According to r²SCAN0, ordered Zn<sub>0.75</sub>Cd<sub>0.25</sub>S<sub>0.25</sub>Se<sub>0.5</sub>Te<sub>0.25</sub> (P1) (-0.8% uniaxial strain along [001]) has a calculated min. direct gap of 2.944 eV.

At the HSE06 level, Cs3Cl2Br (P-3m1) shows a calculated min. direct gap of 5.671 eV.

According to PBEsol, Ge<sub>5</sub>Si (I-4m2) (-0.8% biaxial strain in the (001) plane) has a calculated min. direct gap of 0.485 eV.

According to r²SCAN+D4, AlGa<sub>3</sub>N<sub>3</sub>Sb (Cm) (+2.4% biaxial strain in the (001) plane) (remark: doubtful: the gap is so narrow that the bands may be crossed or inverted) has a calculated min. direct gap of 0.392 eV.

According to HSE06, ordered In<sub>0.5</sub>Ga<sub>0.5</sub>S (Pmn2<sub>1</sub>) (-0.8% uniaxial strain along [010]) has a calculated min. direct gap of 2.886 eV.

In experiments on unstrained SiO2 (P42/mnm), the optical gap is 8.75 eV (single crystal, 290 K, optical absorption threshold). At the N12 level, beta-cristobalite SiO2 (I-42d) (+3% shear strain between [110] and [001]) shows a calculated min. direct gap of 6.213 eV.

According to SG4, RhNaS<sub>2</sub> (P-3m1) has a calculated min. direct gap of 1.043 eV.

According to HSE06, GaAuSTe (I2<sub>1</sub>2<sub>1</sub>2<sub>1</sub>) has a calculated min. direct gap of 0.544 eV and a hole effective mass (harmonic mean over directions) of 0.157 mₑ.

At the r²SCAN0 level, ZnPb<sub>5</sub>Se<sub>2</sub>Te<sub>4</sub> (P3m1) shows a calculated min. direct gap of 2.232 eV.

At the r²SCAN level, Cs2KTlCl6 (Fm-3m) shows a calculated min. direct gap of 2.873 eV.

Measurements on unstrained BeO (P63mc) find a band gap of 10.6 eV. According to PBEsol, wurtzite BeO (P63mc) (-0.75% uniaxial strain along [0001]) has a calculated min. direct gap of 7.490 eV.

According to AM05, AlRbSe<sub>2</sub> (R-3m) has a calculated min. direct gap of 1.909 eV.

According to HSE03, Sr<sub>2</sub>PI (P-3m1) has a calculated min. direct gap of 2.074 eV.

According to HSE06+D3(BJ), ordered W<sub>0.75</sub>Mo<sub>0.25</sub>S<sub>1.25</sub>Se<sub>0.75</sub> (P3m1) has a calculated min. direct gap of 1.732 eV.

At the PBEsol+D3(BJ) level, Ba3SrC8 (C2) (+1.8% shear strain between [100] and [010]) shows a calculated min. direct gap of 2.196 eV.

At the r²SCAN level, elpasolite ScNaCs<sub>2</sub>Br<sub>6</sub> shows a calculated min. direct gap of 3.560 eV.

At the HSE06 level, In2AlP3 (C2221) shows a calculated min. direct gap of 2.193 eV.

Experiment gives CuBr (F-43m) at ambient pressure a band gap of 3.08 eV. According to HSE06, gamma-copper(I) bromide (at 0.5 GPa) has a calculated min. direct gap of 2.139 eV.

At the PBEsol level, ordered In<sub>0.25</sub>Ga<sub>0.5</sub>Al<sub>0.25</sub>P (I-42m) shows a calculated min. direct gap of 1.483 eV.

At the r²SCAN level, ordered Hg<sub>0.2</sub>Cd<sub>0.8</sub>S<sub>0.2</sub>Te<sub>0.8</sub> (R3m) shows a calculated min. direct gap of 0.313 eV.

At the PBEsol+D3 level, Al<sub>5</sub>InAsSb<sub>5</sub> (P3m1) (+1.5% biaxial strain in the (11-20) plane) shows a calculated min. direct gap of 0.304 eV.

Measurements on Sn0.25Ge0.75S (Pnma) find a smallest direct gap of 1.43 eV (nanostructure, diffuse reflectance). At the GW (G0W0 from HSE06) level, ordered Sn<sub>0.25</sub>Ge<sub>0.75</sub>S (Pm) (-2.4% biaxial strain in the (001) plane) shows a calculated min. direct gap of 1.385 eV.

According to r²SCAN+rVV10, TeCl<sub>3</sub> (Cm) has a calculated min. direct gap of 2.969 eV.

According to vdW-DF-cx, La2Te2S (R-3m) has a calculated min. direct gap of 1.198 eV.

According to HISS+SOC, ordered PbSe<sub>0.8</sub>Te<sub>0.2</sub> (R-3m) (+2% biaxial strain in the (0001) plane) (remark: doubtful: the gap is so narrow that the bands may be crossed or inverted) has a calculated min. direct gap of 0.298 eV.

According to SCAN, ScAs<sub>3</sub>Te<sub>6</sub> (R3m) has a calculated min. direct gap of 0.643 eV.

At the revM11 level, aluminum monoxycarbide (Al<sub>2</sub>CO) (P-4m2) (+4.5% biaxial strain in the (001) plane) shows a calculated min. direct gap of 7.948 eV.

According to r²SCAN+rVV10, PtPbZrS<sub>6</sub> (P3m1) (on the lattice of ZrSnPtS6) has a calculated min. direct gap of 1.141 eV.

At the DSH+SOC level, HgLi<sub>2</sub>SiSe<sub>2</sub>Te<sub>2</sub> (Fmm2) (+3.6% shear strain between [010] and [100]) shows a calculated min. direct gap of 1.611 eV.

According to rVV10, Si<sub>13</sub>C (I-4m2) (on the lattice of Ge13C) has a calculated min. direct gap of 0.183 eV.

According to HSE12, Sc<sub>2</sub>SSe<sub>2</sub> (Immm) (at 3 GPa) has a calculated min. direct gap of 2.065 eV.

At the MS-PBEl level, Zn6S4SeTe (P3m1) shows a calculated min. direct gap of 0.504 eV.